Simulation summary

| Crystal | Space group | Case | Theory | Remark | Highest-frequency Γ mode without LO–TO splitting [cm-1] | lab value |
|---|---|---|---|---|---|---|
| monoclinic In₂AlP₂As | Cm | at p = 1.5 GPa | DFT-r2SCAN | without LO-TO splitting | 417 | - |
| cubic VCu | Pm-3m | at the lattice parameters of VRu | DFT-r2SCAN | without LO-TO splitting | 178 | - |
| rhombohedral BaCa₂SeO₆ | R-3 | +2% biaxial strain parallel to (0001), zero out-of-plane strain | PBE0 | without LO-TO splitting | 684 | - |
| nickel orthosilicate spinel | - | - | DFT-r2SCAN | without LO-TO splitting | 832 | highest zone-centre phonon 848 cm⁻¹ (Raman) |
| monoclinic ordered In₀.₂₅Al₀.₇₅P | Cm | - | DFT-r2SCAN | without LO-TO splitting | 444 | - |
| RuB | P-6m2 | - | optB88-vdW | without LO-TO splitting | 522 | - |
| delafossite CuAlO2 | R-3m | - | DFT (LDA) | without LO-TO splitting | 775 | highest zone-centre phonon 767 cm⁻¹ (delafossite, powder, Raman spectroscopy) |
| Pb2Nb2O7 | Cmc21 | - | DFT-HSE06 | without LO-TO splitting | 878 | - |
| Rb2AuCuSe2 | C2/m | on the lattice of Cs2AuCuSe2 | r2SCAN+D3(BJ)-ATM | without LO-TO splitting | 302 | - |
| MgZnSSe | P63mc | - | DFT-r2SCAN | without LO-TO splitting | 365 | - |
| 3R β-CuCNS | R3m | - | DFT-PBEsol | without LO-TO splitting | 2162 | highest zone-centre phonon 2173 cm⁻¹ (3-layer polytype, powder, Raman) |
| CoPtSi | F-43m | on the lattice of IrPtSi | DFT-PBEsol | without LO-TO splitting | 323 | - |